DFT (PBEsol) predicts that the tetragonal BaNi2As2 (100) surface in I4/mmm (t_film = 6.2 Å) has a density of states within about 0.2 eV of the Fermi energy of 0.769 states/eV per atom.

PBE+D3 predicts that ordered Sn0.25Ge0.75O2 in P2 has an E_form of -1.6 eV/atom.

DFT (PBE) predicts that the ordered NbAs0.5P0.5 (010) surface in Pc (t_film = 14.3 Å) (remark: doubtful: it includes the strain energy of another functional's geometry) has an E_surf of 1.8 J m⁻².

SevenNet-l3i5 (machine-learned potential) gives LiSn in P2/m a cell volume per atom of 21 A^3/atom. In experiments on LiSn (P2/m), the volume is 20.53 Å³/atom (diffraction).

AM05 predicts that the (110) surface of Zr2CN in P4/mmm (7.0 Å film) has a work function Φ of 2.8 eV.

DFT (PBEsol) predicts that Si2COS in Cc has a VRH shear modulus G of 52.54 GPa, a Young's modulus (Voigt–Reuss–Hill average) of 121.2 GPa, a ν (Hill average) of 0.154, an aggregate compressional wave velocity V_P of 7.217 km/s, a v_t (polycrystal) of 4.617 km/s and a Debye temperature Θ_D from the average sound velocity of 603.6 K.

HSE06 hybrid DFT predicts that the hexagonal antiperovskite Ba3NSb (11-20) surface (t_film = 15.2 Å) has a theoretical E_g of 0.6 eV.

DFT-LDA gives the (010) surface of Hf4ZnSn in C2/m (3.6 Å film) a density of states within about 0.2 eV of the Fermi energy of 1.192 states/eV per atom.

DFT (PBE) gives a zirconium atom occupying an aluminum lattice site (Zr_Al) (4-fold site) in theta-alumina (sublattice concentration 1/12) a unit-cell parameter a of 11.92 angstrom, a lattice parameter b of 2.948 angstrom, a length of lattice vector c of 5.870 angstrom, a mean distance between the dopant and its 4 nearest neighbours of 2.052 angstrom and a change in average atomic volume of 3.281 %.

PET-OMat-S (machine-learned potential) predicts that Pb4Sn2S4TeSe in C2 has a highest Γ-point phonon frequency of the simulation cell of 195.4 1/cm.

DFT (PBEsol) predicts that CoAg3 in Pm-3m has an E_form of 0.4 eV/atom.

r2SCAN meta-GGA gives a neutral Si vacancy (site 2 of 2) in SnSi3O8 in Cmmm (24-atom cell) an average nearest-neighbor outward relaxation at the defect site of 0.135 angstrom and a maximum atomic displacement in the host lattice of 0.159 angstrom.

r2SCAN meta-GGA gives As substituting for Se (6-fold site) in a sheet of Sb4Se3Te3 (1 in 6) a theoretical largest gap near E_F of 0.698 eV and a theoretical HOMO-LUMO energy gap ΔE_HL of 0.000 eV.

DFT (PBE) gives Pd3Ni3Ge2Si in Pm an E_form of -0.4 eV/atom.

PBE+D3(BJ) predicts that a phosphorus atom occupying an arsenic lattice site (P_As) in VAsO5 (vanadyl arsenate) in Pmn21 (sublattice concentration 1/4) has a unit-cell parameter a of 3.591 angstrom, a lattice parameter b of 4.705 angstrom, a length of lattice vector c of 10.72 angstrom, a mean distance between the dopant and its 5 nearest neighbours of 1.687 angstrom and a change in average atomic volume of -1.517 %.

DFT-LDA predicts that orthorhombic vanadium pentoxide in Pmmn has a CBM effective mass of 2.79 m_e.

CHGNet 0.3.0 (machine-learned potential) predicts that AlNbO4 in Cmmm has a cell volume per atom of 11 A^3/atom.

MACE-MPA-0 (machine-learned potential) predicts that the In2AlSb3 (100) surface in I-4m2 (t_film = 9.1 Å) has an E_surf of 0.4 J m⁻².

RPBE predicts that a gallium atom occupying a germanium lattice site (Ga_Ge) in SrTiGeO5 in P21/c (sublattice concentration 1/4) has a theoretical largest gap near E_F of 3.017 eV and a theoretical HOMO-LUMO energy gap ΔE_HL of 0.000 eV.

DFT-LDA predicts that TiMoN2 in P3m1 has a density of states within about 0.4 eV of the Fermi energy of 0.476 states/eV per atom and a highest spin moment of any atom of 0.000 μB.

revPBE predicts that a neutral vacancy on the silicon sublattice (V_Si) (next to 1 Co, 1 Ir, 2 Ni and 6 Si) in IrCoNiSi6 in Imm2 (36-site supercell, all Δμ = 0 relative to the elemental phases) (remark: doubtful: it includes the strain energy of another functional's geometry) has a formation energy of 1.6 eV.

DFT (PBE) gives the InAuNiSn (11-20) surface in P3m1 (t_film = 4.1 Å) (remark: doubtful: the k-mesh, or the interpolation on it, may be too coarse) a density of states within about 0.2 eV of the Fermi energy of 0.536 states/eV per atom.

rev-vdW-DF2 gives a sheet of Tl4O3 in P21/m (2 layers) an orientationally averaged effective hole mass (harmonic average) of 0.743 m_e.

GFN1-xTB (tight binding) gives ordered Si0.5Sn0.25Ge0.25 in P-4m2 a cell volume per atom of 25 A^3/atom.

DFT-LDA predicts that CrBr2 (chromium(II) bromide) in C2/m (remark: not the ground state) has a total magnetic moment per atom of 1.3 μB/atom.

DFT (PBE) gives the BaAl2Si2 (010) surface in Pnma (t_film = 4.3 Å) an IP of 3.6 eV.

DFT (PBEsol) gives the Nb2AlN3 (100) surface in C2/m (t_film = 9.3 Å) a mean distance to the closest neighbouring atom of 2.012 angstrom, a slab thickness between the outermost nuclei of 7.690 angstrom and a smallest interatomic separation of 1.931 angstrom.

DFT-LDA gives Al3Ga3PN5 in P1 (remark: doubtful: it includes the strain energy of another functional's geometry) a ΔH_mix relative to Ga6PN5 (Cm) and Al6PN5 (Cm) of 4.732 meV/atom.

DFT-LDA predicts that the rocksalt lead sulfide (001) surface in Fm-3m (t_film = 14.6 Å) has a theoretical smallest valence-to-conduction band gap at the same k-point of 0.568 eV. Experiment gives bulk PbS (rocksalt, Fm-3m) a smallest direct gap of 0.41 eV (300 K, direct).

PBE+D2 gives SnGePCl in Pmn21 a CBM effective mass of 0.46 m_e.

HSE06@PBE predicts that a (100)-oriented surface of InCl (indium(I) chloride) in Cmcm (t_film = 8.6 Å) has a CBM depth below vacuum of 3.2 eV.

DFT (PBEsol) gives ZrReSi in P-62m a unit-cell parameter a of 6.936 angstrom, a length of lattice vector c of 3.401 angstrom, a volumetric mass density of 10.74 g cm⁻³, a mean distance to the closest neighbouring atom of 2.577 angstrom and a smallest interatomic separation of 2.451 angstrom. In experiments on it, c = 3.457 Å.